Q: What does HSEsol give for Mg2GdLi [No. 139]?
A: The calculated E_gap is 0.0 eV.

When unstrained Hf3N4 (cubic Th3P4 type, I-43d) is measured, the band gap is 1.8 eV (nearly direct; spectroscopy combined with theory, soft X-ray spectroscopy).
Task: estimate the QSGW result for Th3P4-type Hf3N4 (-1.5% biaxial strain in the (110) plane).
Answer: calculated E_gap 2.0 eV

Q: What does r2SCAN give for Sr4GeSeBr2 [No. 10] (on the lattice of Sr4GeSeI2)?
A: The calculated E_gap is 0.2 eV.

Task: estimate the DD-r2SCANH result for BeCdZnSe3 [No. 44] (-3.6% uniaxial strain along [010], other dimensions held).
Answer: calculated E_gap 2.7 eV

Task: estimate the RS-DDH result for Ti4Co3IrP4 [No. 215].
Answer: calculated E_gap 1.3 eV

Task: estimate the HSE03 result for Sc2W2BC2 [No. 1] (+0.8% biaxial strain in the (001) plane).
Answer: calculated E_gap 0.0 eV

Q: What does r2SCAN give for rock-salt MgS [No. 225]?
A: The calculated E_gap is 3.5 eV.

Task: estimate the HSE06 result for Sr3Mg2P4 [C2/m] (+2% biaxial strain in the (100) plane).
Answer: calculated E_gap 0.5 eV

Q: What does r2SCAN0 give for Na2O [No. 227] (-1% biaxial strain in the (111) plane)?
A: The calculated E_gap is 3.1 eV.

Experimentally, unstrained MgSe (zinc blende, F-43m) has a band gap of 4.05 eV (300 K).
Task: estimate the r2SCAN result for zinc-blende MgSe [F-43m] (+3.38% shear strain between [001] and [110]).
Answer: calculated E_gap 3.2 eV

Task: estimate the AM05 result for BaLa2Hg4 [No. 71].
Answer: calculated E_gap 0.0 eV

Task: estimate the revPBE0 result for GeGaBiSe [No. 156].
Answer: calculated E_gap 1.1 eV

When SnSSe (alloy, P-3m1) is measured, the band gap is 1.59 eV (nanostructure, diffuse reflectance).
Task: estimate the r2SCANh result for SnSSe [Pccm].
Answer: calculated E_gap 2.5 eV

Task: estimate the optPBE-vdW result for In6TeSe2S3 [No. 156].
Answer: calculated E_gap 0.0 eV

Q: What does HSE06+D3 give for C6H8N10O10 [No. 2] (+1% biaxial strain in the (001) plane, other dimensions held)?
A: The calculated E_gap is 3.6 eV.

Q: What does TASK give for Hg2Pb3S4Se [No. 119]?
A: The calculated E_gap is 1.5 eV.

Q: What does LDA (VWN)+SOC give for Sc2AsBi [No. 123]?
A: The calculated E_gap is 0.0 eV.

Task: estimate the B1WC result for CsK2MnSe4 [No. 121] (spins 120° spiral).
Answer: calculated E_gap 1.7 eV

Q: What does HSE06 give for ZrCdMg2 [No. 123]?
A: The calculated E_gap is 0.0 eV.

Task: estimate the PBEsol result for Ru2BiO6 [P-31m] (+2% biaxial strain in the (0001) plane).
Answer: calculated E_gap 0.0 eV

Task: estimate the HSE06+D3 result for C23H25NO4 [No. 2].
Answer: calculated E_gap 2.6 eV

Experiment gives unstrained GaN (zincblende, F-43m) a band gap of 3.23 eV (direct, modulated photoreflectance).
Task: estimate the mTASK result for zinc-blende GaN (+0.8% uniaxial strain along [110]).
Answer: calculated E_gap 2.6 eV

Q: What does HSE06 give for Zr4Pd4In2BiSb [No. 82] (+1.5% biaxial strain in the (001) plane, other dimensions held)?
A: The calculated E_gap is 0.6 eV.

Q: What does HSE06 give for V2Rh2In [No. 139]?
A: The calculated E_gap is 0.0 eV.

In experiments on unstrained V3Au (A15, Pm-3n), the band gap is 0 eV (a metal, no gap).
Task: estimate the LAK result for A15 V3Au (+0.75% biaxial strain in the (111) plane).
Answer: calculated E_gap 0.0 eV

Task: estimate the r2SCAN result for La3YSc2O6 [No. 12] (+1% uniaxial strain along [001], other dimensions held).
Answer: calculated E_gap 0.0 eV

As measured, ZrO2 (phase not stated) has a band gap of 5.7 eV (approximate).
Task: estimate the HSE06@PBE result for ZrO2 [Pbca].
Answer: calculated E_gap 5.8 eV

Q: What does r2SCAN give for Cs2Rb2TeSe [No. 15] (Imm2 order)?
A: The calculated E_gap is 2.2 eV.

Task: estimate the PBEsol result for Al6PSb5 [No. 47] (at 1.5 GPa).
Answer: calculated E_gap 0.0 eV

Q: What does PBE0 give for ZrSnPt2Se8 [No. 10]?
A: The calculated E_gap is 1.6 eV.

Task: estimate the HSEsol result for CsNa2Sb [No. 166].
Answer: calculated E_gap 0.9 eV

Measurements on BiS2 (monoclinic high-pressure phase, C2/m) find a band gap of 1.1 eV (powder, UV-Vis-NIR spectroscopy).
Q: What does rev-vdW-DF2 give for BiS2 [No. 12] (+0.8% uniaxial strain along [001])?
A: The calculated E_gap is 1.0 eV.